{"compound": "chalcopyrite GaAgTe2", "system": "-1.5% biaxial strain in the (110) plane", "method": "DFT-HSE06", "length of lattice vector a [Å]": 6.373, "lattice constant c [Å]": 11.96, "density [g/cm3]": 5.919, "average nearest-neighbour interatomic distance [Å]": 2.661, "shortest Te–X distance (X in the first shell) [Å]": 2.623, "distance from tellurium to the furthest atom in its first coordination sphere [Å]": 2.793, "experiment": "unstrained GaAgTe2 (chalcopyrite, I-42d): a = 6.301, c = 11.96 Å (298 K), density = 6.08 g/cm³ (298 K)"}
{"compound": "orthorhombic AgPd3", "space_group": "Cmmm, No. 65", "method": "DFT-r2SCAN", "length of lattice vector a [Å]": 5.544, "lattice parameter b [Å]": 8.035, "lattice constant c [Å]": 2.770, "density [g/cm3]": 11.50, "average nearest-neighbour interatomic distance [Å]": 2.770, "mean nearest-neighbour (NN) distance of palladium for a coordination number of 12 [Å]": 2.794}
{"compound": "Co4Ga3Ge", "space_group": "P4/mmm", "system": "+1% uniaxial strain along [110]", "method": "DFT-r2SCAN", "length of lattice vector a [Å]": 2.872, "lattice constant c [Å]": 11.40, "density [g/cm3]": 9.137, "average nearest-neighbour interatomic distance [Å]": 2.454, "shortest Ga–X distance (X in the first shell) [Å]": 2.457, "distance from gallium to the furthest atom in its first coordination sphere [Å]": 2.535}
{"compound": "C54 TiSi2", "system": "+2% biaxial strain in the (010) plane", "method": "DFT-r2SCAN", "length of lattice vector a [Å]": 4.877, "lattice parameter b [Å]": 8.211, "lattice constant c [Å]": 8.688, "density [g/cm3]": 3.972, "average nearest-neighbour interatomic distance [Å]": 2.574, "shortest Ti–X distance (X in the first shell) [Å]": 2.593, "experiment": "TiSi2 (Fddd): a = 4.8, b = 8.268, c = 8.552 Å (diffraction, on the paper's own axes); unstrained TiSi2 (Fddd): density = 4.043 g/cm³"}
{"compound": "TiMoGe", "space_group": "Pmmn", "method": "DFT-PBEsol", "length of lattice vector a [Å]": 3.272, "lattice parameter b [Å]": 4.085, "lattice constant c [Å]": 6.980, "density [g/cm3]": 7.705, "average nearest-neighbour interatomic distance [Å]": 2.592}
{"compound": "trigonal MoNbS3Se", "space_group": "P3m1, No. 156", "method": "r2SCAN+D3(BJ)", "length of lattice vector a [Å]": 3.286, "lattice constant c [Å]": 12.36, "density [g/cm3]": 5.230, "average nearest-neighbour interatomic distance [Å]": 2.457, "shortest Se–X distance (X in the first shell) [Å]": 2.530, "distance from selenium to the furthest atom in its first coordination sphere [Å]": 2.530}
{"compound": "rhombohedral NbCoO3", "space_group": "R-3, No. 148", "method": "DFT-PBEsol", "length of lattice vector a [Å]": 5.218, "lattice constant c [Å]": 13.41, "density [g/cm3]": 6.295, "average nearest-neighbour interatomic distance [Å]": 1.980}
{"compound": "orthorhombic ordered AlSnSe1.5S0.5", "space_group": "Fmm2, No. 42", "system": "-3% uniaxial strain along [010]", "method": "DFT-r2SCAN", "length of lattice vector a [Å]": 6.224, "lattice parameter b [Å]": 10.84, "lattice constant c [Å]": 12.08, "density [g/cm3]": 4.567, "average nearest-neighbour interatomic distance [Å]": 2.491, "shortest Se–X distance (X in the first shell) [Å]": 2.403}
{"compound": "orthorhombic CuCoWTi", "space_group": "Pmmm, No. 47", "method": "DFT-r2SCAN", "length of lattice vector a [Å]": 3.565, "lattice parameter b [Å]": 3.754, "lattice constant c [Å]": 3.933, "density [g/cm3]": 11.18, "average nearest-neighbour interatomic distance [Å]": 2.588, "mean nearest-neighbour (NN) distance of copper for a coordination number of 12 [Å]": 2.654}
{"compound": "orthorhombic ordered Hf0.25Zr0.5Ti0.25N", "space_group": "Pmm2, No. 25", "method": "DFT-r2SCAN", "length of lattice vector a [Å]": 3.120, "lattice parameter b [Å]": 5.392, "lattice constant c [Å]": 5.394, "density [g/cm3]": 8.507, "average nearest-neighbour interatomic distance [Å]": 2.229}
{"compound": "orthorhombic AgTiB", "space_group": "Cmcm, No. 63", "method": "DFT-r2SCAN", "length of lattice vector a [Å]": 3.341, "lattice parameter b [Å]": 14.78, "lattice constant c [Å]": 3.060, "density [g/cm3]": 7.322, "average nearest-neighbour interatomic distance [Å]": 2.181, "shortest B–X distance (X in the first shell) [Å]": 1.758}
{"compound": "tetragonal Mg3BN3", "space_group": "P4/mmm, No. 123", "system": "+0.8% biaxial strain in the (001) plane", "method": "DFT-r2SCAN", "length of lattice vector a [Å]": 3.102, "lattice constant c [Å]": 7.824, "density [g/cm3]": 2.774, "average nearest-neighbour interatomic distance [Å]": 1.750, "shortest Mg–X distance (X in the first shell) [Å]": 2.010, "distance from magnesium to the furthest atom in its first coordination sphere [Å]": 2.264, "experiment": "Mg3BN3 (tetragonal, high-pressure phase): density = 2.75 g/cm³"}